## cerium monosilicide in Pnma
r²SCAN0 results
cell volume per atom: 24.9 Å³/atom
observed: volume 24.42 Å³/atom (diffraction)

## perovskite rubidium trifluoromanganate in Pm-3m
DFT (PBE) results
cell volume per atom: 15.9 Å³/atom

## B6BrK3O10 in R3m
BEEF-vdW results
cell volume per atom: 13.7 Å³/atom
observed: volume 13.08 Å³/atom (293 K, diffraction)

## Li2B4O7 in I41cd
vdW-DF2 results
cell volume per atom: 9.5 Å³/atom
observed: volume 8.89 Å³/atom (diffraction)

## C14 LaOs2
r²SCAN+D3 results
cell volume per atom: 18.9 Å³/atom
observed: LaOs2 (Fd-3m): volume 19.29 Å³/atom (diffraction)

## pyrochlore LHO in Fd-3m
LAK results
cell volume per atom: 14.5 Å³/atom

## Cr5B3 in I4/mcm
DFT (r2SCAN) results
cell volume per atom: 9.0 Å³/atom
observed: volume 9.91 Å³/atom (diffraction)

## hexagonal Pd2Ge in P-62m
r²SCAN+D4 results
cell volume per atom: 14.9 Å³/atom

## pyrochlore ytterbium dititanate
rVV10 results
cell volume per atom: 11.9 Å³/atom
observed: volume 11.68 Å³/atom (diffraction)

## Al4B14Ba6O33 in P-1
vdW-DF2 results
cell volume per atom: 13.2 Å³/atom
observed: volume 12.44 Å³/atom (290 K, diffraction)

## beta-NaFeO2-type lithium gallium diselenide
LAK results
cell volume per atom: 24.3 Å³/atom
observed: volume 22.98 Å³/atom (diffraction)

## YCl3 in C2/m
vdW-DF2 results
cell volume per atom: 31.9 Å³/atom
observed: volume 31.05 Å³/atom (diffraction)